Simulation summary

Formula & Space group & System & Functional & Remark & Result & measured \\
\hline
Mg2Cd2S3Te & No. 160 & - & PBEsol & - & average volume per atom 26 Å3/atom & - \\
Fe2Pd3Pt2Ni & No. 38 & - & r²SCAN & - & magnetic moment per atom 1.0 μ_B/atom & - \\
Ir2Ni & Cmmm & - & MACE-MPA-0 (machine-learned potential) & - & average volume per atom 14 Å3/atom & - \\
Li4ZnP2 & No. 166 & - & PBEsol & - & average volume per atom 18 Å3/atom & - \\
SrCo3 & R-3m & on the lattice of SrCu3 & PBEsol & - & calculated Eg 0.0 eV & - \\
ordered CoS0.25Se0.75 & No. 31 & - & r²SCAN & - & D_calc 6.701 g cm⁻³; average nearest-neighbor distance 2.167 Å; lattice parameter a 6.846 Å; unit cell dimension b 6.043 Å; c-axis lattice parameter 6.046 Å; mean distance between the cobalt site and the 4 closest atoms 2.237 Å & - \\
BiSb3SeTe5 & - & sheet, +4% uniaxial strain in its plane, at right angles to a shortest lattice vector & HSE06@PBE & doubtful & VBM depth below vacuum 5.2 eV & - \\
ZrAg2Ga & No. 225 & - & MACE-MPA-0 (machine-learned potential) & - & lowest zone-centre optic mode frequency (negative when imaginary) 109.9 1/cm & - \\
ordered GeS0.8Se1.2 & No. 156 & - & r2SCAN+D3(BJ) & - & D_calc 4.960 g cm⁻³; average nearest-neighbor distance 2.484 Å; lattice parameter a 3.519 Å; c-axis lattice parameter 30.12 Å; mean distance between the germanium site and the 6 closest atoms 2.494 Å & - \\
L12 Pt3Ag & No. 221 & uniaxial strain ε = +1.5% along [111] & WC & - & calculated Eg 0.0 eV & - \\
CV2 & Pbcn & -2% uniaxial strain along [100] & r²SCAN & - & lattice parameter a 4.424 Å; unit cell dimension b 5.791 Å; c-axis lattice parameter 5.023 Å; D_calc 5.878 g cm⁻³; average nearest-neighbor distance 2.002 Å; minimum distance from V to its nearest neighbors 2.002 Å & CV2 (Pbcn): a = 4.57, b = 5.742, c = 5.026 Å (diffraction, on the paper's own axes); unstrained CV2 (phase not stated): density 5.75 g/cm³ (specific gravity) \\
SnSeTe & No. 12 & (100) in-plane biaxial strain of -0.5% & PBEsol & - & maximum distance from Te to its first-shell neighbors 3.262 Å; strain along the (100) plane normal 0.908 % & - \\
Sr2IrRhZn4 & No. 38 & - & PBEsol & - & density of states N(E) averaged over approximately EF ± 0.2 eV 0.518 states/eV per atom & - \\
Ca2Sb2O7 & No. 4 & - & PBEsol & without LO-TO splitting & highest-frequency Γ mode without LO–TO splitting 757 1/cm & - \\
Fe2RhMn3Ni2 & No. 160 & - & PET-OMat-S (machine-learned potential) & - & elastic modulus C44 74.06 GPa; polycrystalline Poisson's ratio ν (Hill average) 0.201; vL (polycrystal) 5.099 km/s; vt (polycrystal) 3.121 km/s; θD from elastic constants 454.5 K & - \\
Rb2PdNiH6 & No. 164 & - & r²SCAN & - & G_VRH 13.66 GPa; VRH Young's modulus 35.30 GPa; elastic modulus C11 38.67 GPa; elastic modulus C12 14.61 GPa; elastic modulus C13 6.89 GPa & - \\
NaLiGeTeO6 & No. 146 & - & HSE06 & - & lattice parameter a 5.058 Å; c-axis lattice parameter 16.00 Å; D_calc 4.582 g cm⁻³; average nearest-neighbor distance 1.939 Å; minimum distance from Li to its nearest neighbors 1.936 Å; maximum distance from Li to its first-shell neighbors 1.936 Å & - \\
HgSnSeTe & No. 123 & - & r2SCAN+rVV10 & - & formation energy from the elements -0.2 eV atom⁻¹ & - \\
Li3SbSSe3 & R3m & - & PBEsol & - & effective mass of electrons 0.62 m_0 & - \\
Ti3Fe4Ga & No. 123 & (001) in-plane biaxial strain of +4.5% & SCAN & - & calculated Eg 0.0 eV & - \\
AuTlI4 & C2/m & - & r²SCAN & - & minimum distance from I to its nearest neighbors 2.656 Å; maximum distance from I to its first-shell neighbors 2.656 Å & - \\
UPt & No. 63 & - & LDA & - & density of states N(E) averaged over approximately EF ± 0.2 eV 2.505 states/eV per atom; average vF 1.190 10⁵ m/s; spin polarization around the Fermi energy 15.61 % & - \\
VS2H & No. 160 & - & rVV10 & - & reciprocal of the direction-averaged inverse hole effective mass 2.955 m_0 & - \\
calcium ferrite-type CaAl2O4 & No. 62 & under 8 GPa pressure & EV93 & - & calculated minimum direct band gap 5.208 eV & - \\